Zn$_{2}$BeO$_{3}$ in C2/c by r2SCAN => volume 10.5 Å³/atom
YCr2Fe2Al8 in Fmmm by r2SCAN => volume 15.4 Å³/atom
GeTe$_{2}$ in Pa$\bar{3}$ by vdW-DF3-opt2 => volume 30.7 Å³/atom
Cu$_{2}$MoO$_{5}$ in P2$_{1}$/c by r2SCAN+U => volume 13.4 Å³/atom
Ti$_{3}$Si in P4$_{2}$/n by r2SCAN => volume 16.4 Å³/atom
GaSnO$_{2}$ in R$\bar{3}$m by r2SCAN => volume 13.3 Å³/atom
SrAl$_{3}$Ge$_{2}$ in P$\bar{6}$m2 by r2SCAN => volume 23.2 Å³/atom
Y$_{4}$CoPd$_{3}$Sb$_{4}$ in P$\bar{4}$3m by r2SCAN+rVV10 => volume 22.9 Å³/atom
Ru$_{3}$B in R$\bar{3}$c by r2SCAN => volume 12.2 Å³/atom
CoMn2Y in R-3m, no. 166 by r2SCAN => volume 17.0 Å³/atom
MgAl$_{2}$O$_{4}$ in Cmmm by r2SCAN => volume 10.2 Å³/atom [measured: MgAl2O4 (Fd-3m): volume = 9.45 Å³/atom (diffraction)]
CaFeScO4 in P4/nmm by r2SCAN+U => volume 12.8 Å³/atom
cubic K$_{2}$SiF$_{6}$ by r2SCAN => volume 14.4 Å³/atom [measured: volume = 14.99 Å³/atom (diffraction)]
CoPt in P6$_{3}$/mmc by r2SCAN => volume 13.4 Å³/atom [measured: CoPt (P4/mmm): volume = 13.34 Å³/atom (diffraction)]
Li$_{3}$C$_{2}$Br in Cm by r2SCAN => volume 16.5 Å³/atom
Zn3GaN3 in Cm by r2SCAN => volume 11.8 Å³/atom